Computed values

DFT-PBE predicts that Cr on the Mn site (CrMn) in MnB$_2$ (space group P6/mmm) (substitution level 1/8) has a density of states within about 0.4 eV of the Fermi level of 0.283 states/eV per atom, a spin polarisation near the Fermi level of -14.46 %, a net spin moment of the cell of 0.393 μB and a largest spin moment on one atom of 2.246 μB.
revTPSS predicts that a 2D sheet of MoTe$_4$Br has an ionization potential of 5.06 eV.
DFT-PBE predicts that a neutral Ba antisite on the Nb site (BaNb) in ordered Ba$_{0.5}$Sr$_{0.5}$NbO$_3$ (space group P4/mmm) (periodic cell with 30 atoms) has a density of states within about 0.4 eV of the Fermi level of 0.199 states/eV per atom.
MACE-MPA-0 (machine-learned potential) gives a (11$\bar{2}$0) slab of TiMoN$_2$ (space group P$\bar{6}$m2) (film thickness 5.2 Å) a surface energy of 1.17 J/m2.
DFT-PBEsol gives LaCoAl$_4$ (space group Pmma) a volume of 17.7 Å³/atom. Experiment gives it a volume of 18.40 Å³/atom (diffraction).
DFT-PBEsol gives a (10$\bar{1}$0) slab of CuH (space group P6$_3$mc) (film thickness 9.8 Å) an electron affinity of 3.90 eV.
optB88-vdW gives ordered In$_{0.5}$Ga$_{0.5}$P (space group P3m1) a calculated widest gap near the Fermi level of 0.307 eV and a calculated gap between filled and empty levels of 0.307 eV. In the lab, In0.5Ga0.5P (alloy, F-43m) shows a band gap of 1.9 eV (295 K).
vdW-DF2 predicts that ordered Cs$_{0.5}$K$_{0.5}$Br (space group P$\bar{3}$m1) has a calculated band gap of 4.17 eV.
DFT (r2SCAN) gives P substituting for Se (site 1 of 3) in Cd4ZnSe5 (space group I-4m2) (10% P) a lattice constant a of 4.192 Å, a lattice constant c of 30.95 Å, a mean distance from the doped site to its 4 nearest neighbours of 2.520 Å and a change in volume per atom of -1.407 %.
DFT-PBEsol gives trigonal LiNbO$_3$ a lattice constant a of 5.133 Å, a lattice constant c of 13.81 Å, a density of 4.673 g/cm³, a mean distance to the nearest neighbour of 1.917 Å and a shortest distance between two atoms of 1.884 Å. In experiments on it, a = 5.15, c = 13.867 Å (298 K) and the density is 4.64 g/cm³ (trigonal 3m, single crystal).
DFT (r2SCAN) predicts that a neutral Al vacancy (site 2 of 2) in C14 ZrAl2 (space group P63/mmc) (36-atom cell) has a density of states within about 0.4 eV of the Fermi level of 0.475 states/eV per atom.
vdW-DF-C09 gives Sb substituting for Se (next to 3 Hg and 1 Zn) in HgZnSe2 (space group P3m1) (1 in 16) (remark: doubtful: the moment doesn't fit the electron count, so bands are partly filled on this k-mesh) a calculated gap between filled and empty levels of 0.000 eV.
DFT-PBEsol predicts that CoNiP2 (space group Pmma) has a density of states within about 0.4 eV of the Fermi level of 0.543 states/eV per atom.
r2SCAN+rVV10 predicts that a neutral Se antisite on the Mo site (SeMo) (next to 3 Se and 3 Te) in ordered MoSe$_{0.5}$Te$_{1.5}$ (space group P3m1) (24-atom simulation cell, with respect to the elemental phases) has a formation energy of 4.79 eV.
DFT-PBEsol predicts that a neutral Pt vacancy in Cu3Pt (space group Pm-3m) (32-atom cell) has a density of states within about 0.4 eV of the Fermi level of 0.401 states/eV per atom.
DFT (LDA) predicts that a (1 1 0) slab of zincblende InSb (space group F$\bar{4}$3m) (film thickness 11.7 Å) has a calculated band gap of 0.41 eV. In experiments on bulk InSb (ZnS type, F-43m), the band gap is 0.17 eV (298 K).
DFT (LDA) predicts that a (0 0 1) slab of Fe (space group Im$\bar{3}$m) (film thickness 13.8 Å) has a work function of 4.42 eV. Experimentally, it has a work function of 4.4 eV ((001) face, approximate value).
DFT-PBEsol gives CoCu$_2$ (space group I4/mmm) (remark: without LO-TO splitting) a highest zone-center phonon of 258 cm-1.
PET-OMat-S (machine-learned potential) gives a (0 1 0) slab of ordered Ta$_{0.5}$Nb$_{0.5}$Al$_3$ (space group C2/m) (film thickness 5.8 Å) a surface energy of 1.94 J/m2.
optB88-vdW gives a sheet of SnO (space group Pmn21) (2 layers) a calculated band gap of 1.98 eV. When SnO (P4/nmm) is measured, the optical gap is 4.2 eV (nanostructure, 1 layer, electron energy-loss onset).
DFT-PBE predicts that a slab cut parallel to the (001) plane of TiMo (around 10 Å thick, {211} surface in the parent cubic setting, substitutional Nb on the outermost Ti sites) has a work function of 3.70 eV.
DFT-PBE gives a neutral Si monovacancy (VSi) (site 1 of 3) in GeSi$_5$ (space group I$\bar{4}$m2) (30-atom supercell, Ge-rich conditions) a formation energy of 3.26 eV.
PET-OMat-S+D3(BJ) (machine-learned potential) predicts that LiScS$_2$ (space group R$\bar{3}$m) has a formation energy of -1.94 eV/atom.
HSE06@PBE gives In on the Al site (InAl) in ordered Ga$_{1.5}$Al$_{0.5}$O$_3$ (space group R3) (substitution level 1/4) a calculated widest gap near the Fermi level of 4.624 eV and a calculated gap between filled and empty levels of 4.624 eV. In the lab, Ga1.5Al0.5O3 (alloy, monoclinic beta, C2/m) shows a band gap of 5.15 eV (film, XPS energy loss onset).
optB88-vdW gives AlAg$_3$ (space group Pm$\bar{3}$m) a bulk modulus of 91 GPa.
DFT-PBE predicts that a sheet of Mo2S3Se (space group Cm) (1 layer) (remark: doubtful) has an electron affinity of 4.32 eV.
PET-OMAD-S (machine-learned potential) predicts that TiNbGe$_2$ (space group Cmmm) has a formation energy of -0.42 eV/atom.
DFT-PBE gives a (1 1 0) slab of LiAgTe (space group F$\bar{4}$3m) (film thickness 6.9 Å) (remark: doubtful: it includes the strain energy of another functional's geometry) a surface energy of 0.23 J/m2.
MACE-MPA-0 (machine-learned potential) predicts that HfZrTiN$_3$ (space group Imm2) has a lowest optical phonon at the zone centre (negative if imaginary) of 110.6 cm⁻¹.
DFT-PBEsol predicts that Ti4CN3 (space group Pm-3m) has a formation energy of -1.70 eV/atom.
r2SCAN+D3(BJ)+SOC predicts that a (1 1 0) slab of ZB GaAs (film thickness 16.3 Å) has an electron affinity of 4.11 eV. Experiment gives it an electron affinity of 4.07 eV (single crystal, (110) face, photoelectric threshold minus gap).
DFT-PBEsol gives a slab cut parallel to the (110) plane of KHg$_2$ (thickness ≈ 9 Å, Ag substituted for the outermost Hg) (remark: doubtful) a density of states within about 0.2 eV of the Fermi level of 0.434 states/eV per atom.